BaAu2PbTe4 [I222] by DFT-LDA (remark: doubtful: it relaxed to a cell whose proportions differ from the given one's by over 8%) → volume 31.1 Å³ per atom
BaCu4As2 [R-3m] by OFR2 → volume 17.4 Å³ per atom [experiment: volume 18.09 Å³/atom (diffraction)]
ZrRhNiGa [F-43m] by MACE-MPA-0 (machine-learned potential) → volume 15.3 Å³ per atom
Li2NaAuO [P4/mmm] by DFT-LDA → volume 13.7 Å³ per atom
LaIr5Al2 [I4/mmm] by DFT (PBEsol) → volume 15.3 Å³ per atom
BaAg2Sn3 [P6/mmm] by HSE06 hybrid DFT → volume 27.1 Å³ per atom
NiTaO4 [I-4m2] by N12 → volume 11.4 Å³ per atom
SrPtGa [P63/mmc] by SevenNet-l3i5 (machine-learned potential) → volume 24.9 Å³ per atom